Simulation summary

[LDA] ZrHf₂SSe₅ (Cm, #8) (remark: doubtful): electron effective mass m* = 0.47 m_0
[PBEsol+DMFT] A15 Nb₃Sb, pressure: 4 GPa: long-time d-shell moment in the paramagnet (maximum over sites) = 0.013 μ_B, maximum short-time (τ = 0) d-shell moment = 1.735 μ_B, quasiparticle mass enhancement = 1.107
[GGA-PBEsol] BeCaSbH (P3m1, #156): G_Hill = 43.52 GPa, E_VRH = 103.8 GPa, elastic stiffness coefficient c11 = 138.7 GPa, elastic stiffness coefficient c12 = 32.67 GPa, elastic stiffness coefficient c13 = 24.62 GPa
[GGA-PBEsol] ordered RbKSe₀.₂₅S₀.₇₅ (Pm, #6): orientationally averaged effective hole mass (harmonic average) = 1.525 m_0, G_Hill = 9.77 GPa, E_VRH = 25.10 GPa, max. Γ phonon freq. (computed cell) = 189.8 cm^-1, alloy formation enthalpy from the Pnma parent compounds RbKS and RbKSe = 1.886 meV atom⁻¹, ν (Hill average) = 0.285
[SOGGA] ZnIrCa₂C (P4/mmm, #123) (remark: without LO-TO splitting): highest phonon wavenumber at q = 0 (without LO–TO splitting) = 823 cm^-1
[GGA-PBEsol] KNaTeBr6 (P312), -0.5% uniaxial strain along [11-20] (remark: without LO-TO splitting): highest phonon wavenumber at q = 0 (without LO–TO splitting) = 199 cm^-1
[r²SCAN] CrB-type YGe (Cmcm, #63), (001) biaxial strain, ε = +1.6%: lattice parameter a = 4.349 Å, b-axis lattice constant = 10.91 Å, lattice constant c = 3.921 Å, theoretical density = 5.770 g/cm3, nearest-neighbor distance averaged over all atoms = 2.837 Å, d_min(Ge–first shell) = 2.687 Å [experiment: YGe (Cmcm): a = 4.262, b = 10.694, c = 3.941 Å (powder, diffraction, on the paper's own axes)]
[HSE06] Co₂NiSiGe (P-6m2, #187): computed energy band gap = 0.0 eV
[Tersoff (force field)] ordered Ge₀.₇₅Si₀.₂₅ (R3m, #160): volume per atom = 22 Å^3/atom
[r2SCAN+rVV10] SnNb₂S₆ (P-3m1, #164): DOS within ~0.2 eV of E_F = 0.474 states/eV per atom
[SevenNet-l3i5 (machine-learned potential)] Al₂In₂N₃P (P3m1, #156): formation enthalpy = -0.5 eV per atom
[r²SCAN] Ru₂VTa (P4/mmm, #123): volume per atom = 15 Å^3/atom
[PET-OMAD-S (machine-learned potential)] Ga₃PtLa₂ (Imm2, #44): minimum optical phonon frequency ω_min at the Γ point (imaginary modes negative) = 20.32 cm^-1
[HSE06] AuMnSc₂C (P4/mmm, #123), pressure: 4 GPa (remark: not the ground state): minimum optical phonon frequency ω_min at the Γ point (imaginary modes negative) = 87.05 cm^-1
[GGA-PBEsol] Cd₂SrTeO₆ (R-3, #148): elastic stiffness coefficient c33 = 175.5 GPa, elastic stiffness coefficient c44 = 54.35 GPa, ν (Hill average) = 0.290, longitudinal wave velocity of the polycrystalline aggregate = 5.468 km/s, shear sound speed (polycrystalline) = 2.972 km/s, Debye temperature Θ_D from the average sound velocity = 411.0 K
[MACE-MPA-0 (machine-learned potential)] Al₅N₂As₃ (Imm2, #44) (remark: doubtful: it relaxed to a cell whose proportions differ from the given one's by over 8%): minimum optical phonon frequency ω_min at the Γ point (imaginary modes negative) = 78.47 cm^-1
[HISS] Ni3Sb (I4/mmm) (remark: doubtful: it relaxed to a cell whose proportions differ from the given one's by over 8%): volume per atom = 12 Å^3/atom [experiment: Ni3Sb (Pmmn): volume = 13.02 Å³/atom (diffraction)]
[r²SCAN] ordered Sn₂.₅Ge₀.₅C₂ (Imm2, #44): volume per atom = 18 Å^3/atom
[WC] AlAuZr (F-43m, #216), (001) biaxial strain, ε = +2%: volume per atom = 21 Å^3/atom
[GGA-PBEsol] LaNiC2 (Amm2): DOS within ~0.2 eV of E_F = 0.517 states/eV per atom, average Fermi velocity = 2.936 10⁵ m/s, G_Hill = 83.85 GPa, E_VRH = 211.5 GPa, ν (Hill average) = 0.261, longitudinal wave velocity of the polycrystalline aggregate = 6.169 km/s
[r²SCAN] C₇Si (R3m, #160): minimum optical phonon frequency ω_min at the Γ point (imaginary modes negative) = 263.0 cm^-1
[WC] ScSbSe (P4/nmm, #129): computed energy band gap = 0.0 eV
[GGA-PBEsol] HgCs₂Br (Cmcm, #63): computed energy band gap = 0.0 eV
[GGA-PBEsol] hcp Co (remark: without LO-TO splitting): highest phonon wavenumber at q = 0 (without LO–TO splitting) = 266 cm^-1